DFT results

crystal  space group  system  functional  remark  calculated band gap [eV]  expt.
Sr2ScBiO6  No. 148  -  CAM-B3LYP  -  6.69  -
Hf2AlN(11-20) surface  No. 166  film 4.7 angstroms in thickness  HSE06  -  0.00  -
VZn2Ga  No. 123  -  HSE06  -  0.00  -
Zr3Ni4Si2  P-62m  (10-10) surface, 10.9 Å film  HSE06  -  0.00  -
HfTiCu  -  film, in (110) orientation,, ca. 11 Å thick  optPBE-vdW  -  0.00  -
Cu2SnS2Se(110) surface  No. 36  film 11.6 angstroms in thickness  HLE17  -  0.27  -
SrAuAl6  No. 123  -  HSEsol+SOC  -  0.00  -
HfZr2Rh3  -  film, in (001) orientation,, thickness ≈ 15 Å, indices referred to the ordered cell  r²SCAN  -  0.00  -
IrNi(001) surface  No. 141  film 11.2 angstroms in thickness  WC  -  0.00  -
La2Ru2Ga2C  No. 12  -  r²SCAN  -  0.00  -
Hf2SnS6  P-31m  sheet, 1 layer  optB88-vdW  -  0.87  -
Bi2S2Se(010) surface  No. 71  film 11.1 angstroms in thickness  PBEsol  -  0.95  -
Ti2Mn2VNiAl2  No. 115  -  PBEsol+DMFT  -  0.00  -
wolframite-type GaTaO4(001) surface  No. 13  film 9.9 angstroms in thickness  r²SCAN  -  3.43  bulk GaTaO4 (P2/c): band gap 4.61 eV (powder, diffuse reflectance)
Mg3Y4Bi  R-3m  (11-20) surface, 5.3 Å film  HSE06  -  0.00  -
Sc6IrRh3Cu2  Cm  -  PBEsol  -  0.00  -
BaPdAs  P-6m2  (11-20) surface, 10.8 Å film  HSE06  -  0.00  -
Ta5Mo2  -  film, in (001) orientation,, around 14 Å thick, {310} surface in the parent cubic setting, substitutional V on the outermost Ta sites  LDA  -  0.00  -
TaNi2Al3(110) surface  No. 123  film 4.0 angstroms in thickness  PBEsol+DMFT  -  0.00  -
CdHg3Se4  No. 215  -  PBEsol  -  0.00  -
KNaGe2As2  -  film, in (11-20) orientation,, ~8 Å thick, outermost Na replaced by Li  HSE06  doubtful: the cells may differ in a second way, such as a distortion that only some of them made, so their differences needn't come from the stated change  1.21  -
Ru2Co(0001) surface  No. 164  film 18.9 angstroms in thickness  HSE06  -  0.00  -
YPt2Sn(10-10) surface  No. 194  film 3.9 angstroms in thickness  HISS  -  0.00  -
Hf5Ru4In  P4/mmm  -  HSE06  -  0.00  -
Cs2SnBrI3(100) surface  No. 71  film 5.8 angstroms in thickness  HSE06  -  2.27  -
CaPd2Sn  -  film, in (001) orientation,, thickness: approx. 11 Å, indexing: ordered cell, substitution: Mg for outermost Ca  HSE12  -  0.00  -
SrYAgSTe2(010) surface  No. 63  film 7.1 angstroms in thickness  HSE06  -  1.78  -
Sr2CoTcO6(100) surface  No. 87  film 5.5 angstroms in thickness  HSE06  not the ground state  1.60  -
Bi3InSe6(110) surface  No. 36  film 8.9 angstroms in thickness  HSE12s  -  1.79  Bi1.5In0.5Se3 (alloy, R-3m): band gap 0.6 eV (film, optical)
Fr2PdAs  No. 38  -  PBEsol  -  0.00  -
SiSe  No. 36  -  HSE06+D3  doubtful  0.66  -
La6Co2N(010) surface  No. 12  film 3.8 angstroms in thickness  HSE06  -  0.00  -